DFT results

| Formula | Symmetry | Case | Method | Theoretical band gap [eV] | measured |
|---|---|---|---|---|---|
| Pt2Cu | P63/mmc | - | HSE06 | 0.00 | - |
| HfRh4Zn2Si | P4/mmm | - | TM | 0.00 | - |
| LiNbF6 | C2/m | - | r2SCAN | 5.99 | - |
| ordered Fr2KI0.5Br2.5 | Cm | - | r2SCAN | 4.12 | - |
| kotulskite (PdTe) | - | - | HISS | 0.00 | band gap = 0 eV (a metal, no gap) |
| SrNbNO2 | I4cm | -1% uniaxial strain along [110] | r2SCAN0 | 3.89 | unstrained SrNbNO2 (perovskite): optical gap = 1.8 eV (powder, approximate value) |
| GaNbO4 | I-4 | - | HSE06 | 6.57 | - |
| Zr2TiZn | P42/mmc | - | r2SCAN | 0.00 | - |